[PET-OMat-S (machine-learned potential)] AgGaPd2 (I4/mmm): formation energy per atom = -0.39 eV atom⁻¹
[HSE] GeSiO4 (I-4): theoretical density = 2.884 g/cm3, avg. NN distance rNN = 1.636 Å, a-axis length = 5.039 Å, lattice parameter c = 7.470 Å, average distance from the Ge site to its 4 nearest neighbors = 1.728 Å
[r²SCAN] BiInO6Sr2 (C2/m): formation energy per atom = -2.14 eV atom⁻¹
[GGA-PBEsol] MnNi7 (Fm-3m), -2.25% biaxial strain in (001), no Poisson relaxation (remark: without LO-TO splitting): highest phonon wavenumber at q = 0 (without LO–TO splitting) = 342 cm⁻¹
[HSE] In2O8SnTe (Cmmm), at p = 4 GPa: lowest optical-branch frequency at the BZ center (negative for an imaginary mode) = 92.08 cm⁻¹
[LDA] β-N4Si3, applied [0001]–[11-20] shear of +2.25%: computed electronic band gap = 4.17 eV; vs measured: unstrained N4Si3 (amorphous): band gap = 5.0 eV (stoichiometric)
[vdW-DF3-opt2] Ag3AuSe2 (R32): cell volume per atom = 25.2 Å³ per atom; vs measured: Ag3AuSe2 (I4132): volume = 20.52 Å³/atom (diffraction)
[HSE] CaHf2O7Zr (C2), +2% equibiaxial strain in (001): strain perpendicular to the (001) plane = -1.944 %
[r²SCAN] Na4Ca4As3P (P-43m): average electron effective mass = 0.62 mₑ
[vdW-DF] MoO4Sr (P4/nbm): cell volume per atom = 15.6 Å³ per atom; vs measured: MoO4Sr (I41/a): volume = 14.59 Å³/atom (diffraction)
[GGA-PBEsol] Ba2Pd (I4/mmm), on the lattice of Sr2Pd (remark: without LO-TO splitting): highest phonon wavenumber at q = 0 (without LO–TO splitting) = 116 cm⁻¹
[HSE06+D3(BJ)] AlSe3Sn (P-31m), lattice fixed to that of InSnSe3: computed smallest valence-to-conduction band gap at the same k-point = 1.363 eV